Simulation summary

Q: What does r2SCAN+rVV10 give for the (121) surface of AgGeInSe4 (I-4) (remark: may be polar)?
A: The surface energy is 0.64 J m-2.

Q: What does r2SCAN+rVV10 give for Be3MgTe4 (P-43m) (temperature: 300)?
A: The maximum directional lattice thermal conductivity at 300 K from the Boltzmann transport equation with r2SCAN is 20.04 W/mK, the direction-averaged phonon thermal conductivity of the isotopically pure crystal at 300 K from the Boltzmann transport equation with r2SCAN is 22.69 W/mK, the four-phonon (4ph) share of scattering among the phonons responsible for heat transport at 300 K from the Peierls–Boltzmann equation in r2SCAN is 9.4 %, the r2SCAN BTE mean free path Λ_50 at 50% thermal conductivity accumulation at 300 K is 83.2 nm, the κ_L along a at 300 K (BTE, r2SCAN) is 20.04 W/mK and the BTE-calculated b-direction phonon thermal conductivity κ_ph at 300 K in r2SCAN is 20.04 W/mK.

Q: What does DFT-r2SCAN give for In7NaS14Tl6 (R-3)?
A: The G is 26 GPa and the Young's modulus of elasticity is 66 GPa.

Task: estimate the DFT-HSE06 result for Ga3H2O7Sc2 (P2/m).
Answer: volume per atom 14.1 Å3/atom

Task: estimate the DFT-r2SCAN result for pyrochlore O7Pt2Y2 (temperature: 300).
Answer: κ_L,c(300 K) from DFT (r2SCAN) + phonon BTE 20.52 W/mK

Q: What does DFT-r2SCAN give for La2O4 (C2/m)?
A: The density ρ is 6.10 g/cm3, the decomposition energy ΔE_d (compound minus competing phases) is -67 meV per atom and the atomization energy per atom is 6.35 eV per atom.

Q: What does r2SCAN+rVV10 give for the (211) surface of La2Se5Zr (Pnma)?
A: The surface energy is 0.81 J m-2.

Q: What does r2SCAN+rVV10 give for Cs2F10O2Sb2 (P2/m)?
A: The formation enthalpy is -2.49 eV per atom.

Task: estimate the perturbation theory (r2SCAN) result for AgAuSe3Si (Cc).
Answer: clamped-ion permittivity ε_∞ used for AMSET transport calculations 7.8

Q: What does DFT-r2SCAN give for LiO4Ti2 spinel?
A: The volume per atom is 10.5 Å3/atom.
As measured, it has a volume of 10.55 Å³/atom (diffraction).

Task: estimate the DFT-r2SCAN result for Ca2CsMo2O12Rb2V (C2/c).
Answer: volume per atom 19.1 Å3/atom

Task: estimate the Boltzmann equation in the hybrid HSE06 result for CuSi2O5 (Pnma) (temperature: 300) (remark: without scattering by spins).
Answer: average lattice thermal conductivity at 300 K from the Boltzmann transport equation (HSE06) 3.39 W/mK, κ_L along the lowest-κ direction at 300 K (HSE06, BTE) 1.12 W/mK and lattice thermal conductivity anisotropy ratio κ_max/κ_min at 300 K (BTE, HSE06) 5.65

Task: estimate the DFT-PBEsol result for the (0001) surface of B9C2N9 (R3m).
Answer: surface energy 3.45 J m-2

Q: What does DFT-r2SCAN give for TiZn4 (I4/m) (ISPIN = 1)?
A: The volume per atom is 14.7 Å3/atom.

Q: What does DFT-r2SCAN give for CuTe2Y (P3m1) (temperature: 300)?
A: The κ_L,c(300 K) from DFT (r2SCAN) + phonon BTE is 3.11 W/mK.

Task: estimate the DFT-PBEsol result for AsGeNb2Si2 (P4mm).
Answer: volume per atom 15.9 Å3/atom

Task: estimate the r2SCAN+rVV10 result for GeInN3Zn (C222_1).
Answer: B_0 171 GPa

Q: What does DFT-HSE06 give for Mn2O6Ti (P4_2/mnm)?
A: The computed band gap E_g is 1.92 eV.

Task: estimate the DFT-r2SCAN result for Ni2MnS3 (P63/mmc).
Answer: density ρ 4.98 g/cm3, decomposition energy ΔE_d (compound minus competing phases) 12 meV per atom and atomization energy per atom 4.25 eV per atom

Task: estimate the DFT-r2SCAN result for CaGeN2 (Pca2_1).
Answer: total (electronic + ionic) dielectric constant 13.2

Task: estimate the DFT-r2SCAN result for InLiS2 (P3m1).
Answer: net magnetization 0.00 μB/atom

Task: estimate the DFT-r2SCAN result for Ba8Al16O31 (C2).
Answer: B_0 89 GPa

Q: What does r2SCAN+rVV10 give for CuO3Pt2 (Cccm) (temperature: 300) (remark: without scattering by spins)?
A: The maximum directional lattice thermal conductivity at 300 K from the Boltzmann transport equation with r2SCAN is 59.47 W/mK, the direction-averaged phonon thermal conductivity of the isotopically pure crystal at 300 K from the Boltzmann transport equation with r2SCAN is 51.79 W/mK, the κ_L along a at 300 K (BTE, r2SCAN) is 36.97 W/mK, the BTE-calculated b-direction phonon thermal conductivity κ_ph at 300 K in r2SCAN is 56.16 W/mK and the κ_L,c(300 K) from DFT (r2SCAN) + phonon BTE is 59.47 W/mK.

Q: What does DFT-r2SCAN give for B4DyFe (Cmmm)?
A: The formation enthalpy is -0.60 eV per atom.

Task: estimate the HSEsol result for O10Ti2V3 (Pmn2_1).
Answer: ε_∞ 6.70, lowest Γ-point optical vibrational wavenumber 89 1/cm, highest phonon frequency at Γ with the non-analytical term correction 889 1/cm, average frequency ω_avg of the polar lattice vibrations 169 1/cm and largest principal refractive index 2.63

Task: estimate the DFT-r2SCAN result for Ca4DyO5 (I4/m).
Answer: volume per atom 13.7 Å3/atom

Q: What does DFT-HSE06 give for MoO3 (P31c)?
A: The ε_∞ is 4.79, the lowest Γ-point optical vibrational wavenumber is 86 1/cm and the highest phonon frequency at Γ with the non-analytical term correction is 1038 1/cm.
In the lab, MoO3 (Pnma) shows an electronic permittivity of 5.7.

Task: estimate the DFT-r2SCAN result for the (210) surface of CuGaS4Zn2 (P222_1).
Answer: surface energy 0.56 J m-2

Q: What does DFT-r2SCAN give for KH (Cmcm)?
A: The net magnetization is 0.00 μB/atom.

Task: estimate the DFT-HSE06 result for ordered Ge0.25Si0.75C (I-42m).
Answer: formation enthalpy -0.11 eV per atom

Task: estimate the r2SCAN, for the best-conducting or the mean polarisation result for HfNb4S18Ti (Pm) (remark: above a zero of ε1 at 2.53 eV that is too damped to count).
Answer: lowest plasmon excitation energy (polarization-averaged or polarized along the best-conducting direction) 21.15 eV

Q: What does r2SCAN+U give for Li5Cu3Ti3GeO12 (P-1)?
A: The net magnetization is 0.00 μB/atom.